First-principles data

* YNbO4 (yttrium niobate) (P2/c, No. 13), (001) surface, 10.5 Å film: PBE0@PBE calculated band gap 6.3 eV; vs measured: bulk YNbO4 (monoclinic fergusonite, C2/c): band gap 4.56 eV (powder, 300 K, diffuse reflectance)
* L12 trinickel silicide, (111) surface, 10.1 Å film: DFT (LDA) work function Φ 5.1 eV
* rock-salt ScN (Fm-3m): DFT (LDA) (remark: doubtful: it includes the strain energy of another functional's geometry) E_form -2.4 eV per atom; vs measured: formation enthalpy -75 kcal/mol (298 K)
* cotunnite (lead chloride) (Pnma, No. 62), (010) surface, 4.5 Å film: DFT (PBEsol) calculated band gap 3.1 eV; vs measured: bulk PbCl2 (orthorhombic, Pnma): band gap 4.88 eV (298 K)
* AgCu7PbN3 (Cm, No. 8), close pair: r2SCAN+SOC (remark: doubtful: it includes the strain energy of another functional's geometry) pair interaction energy E_int (negative values indicate attraction) -1.449 eV
* CdI2-type GeI2 (P-3m1), sheet, 4 layers: rev-vdW-DF2 electron affinity (EA) 4.0 eV
* Ag2NbAsO6 (R32, No. 155): MACE-MPA-0 (machine-learned potential) (remark: doubtful: it relaxed to a cell whose proportions differ from the given one's by over 8%) E_form -1.1 eV per atom
* β-gallium oxide, (100) surface, 18.2 Å film: HSE06@PBE electron affinity (EA) 4.7 eV; vs measured: electron affinity 4 eV (single crystal, (100) face, photoemission spectroscopy)
* ordered PdGe0.5Si0.5 (P21, No. 4), (100) surface, 4.9 Å film: DFT (r2SCAN) work function Φ 4.5 eV
* Fe2AsCl (P4mm, No. 99), sheet, 4 layers: rev-vdW-DF2 calculated band gap 0.0 eV
* W5Mo (Cmmm), (010) surface, 6.8 Å film: DFT (PBE) E_surf 3.3 J/m²
* lonsdaleite (carbon) (P63/mmc, No. 194), neutral interstitial hydrogen atom, 72-atom cell, from the pure elements: DFT (r2SCAN) formation enthalpy 5.2 eV
* MgLa2TiO6 (P21/c, No. 14), (010) surface, 5.6 Å film: revPBE (remark: doubtful: it includes the strain energy of another functional's geometry) E_surf 0.9 J/m²
* InSb (indium antimonide), (110) surface, 9.4 Å film: SevenNet-0 (machine-learned potential) E_surf 0.3 J/m²
* AgCd, (11-20) film, about 8 Å thick, with Zn for the outermost Ag: DFT (PBEsol) avg. NN distance rNN 2.734 Å, thickness between the outermost atoms 6.080 Å, distance from a substituent to the closest unsubstituted atom of the slab 2.658 Å
* WMoS2Se2 (Cm), sheet, 1 layer: PBE+D3(BJ) cleavage energy 0.5 J/m²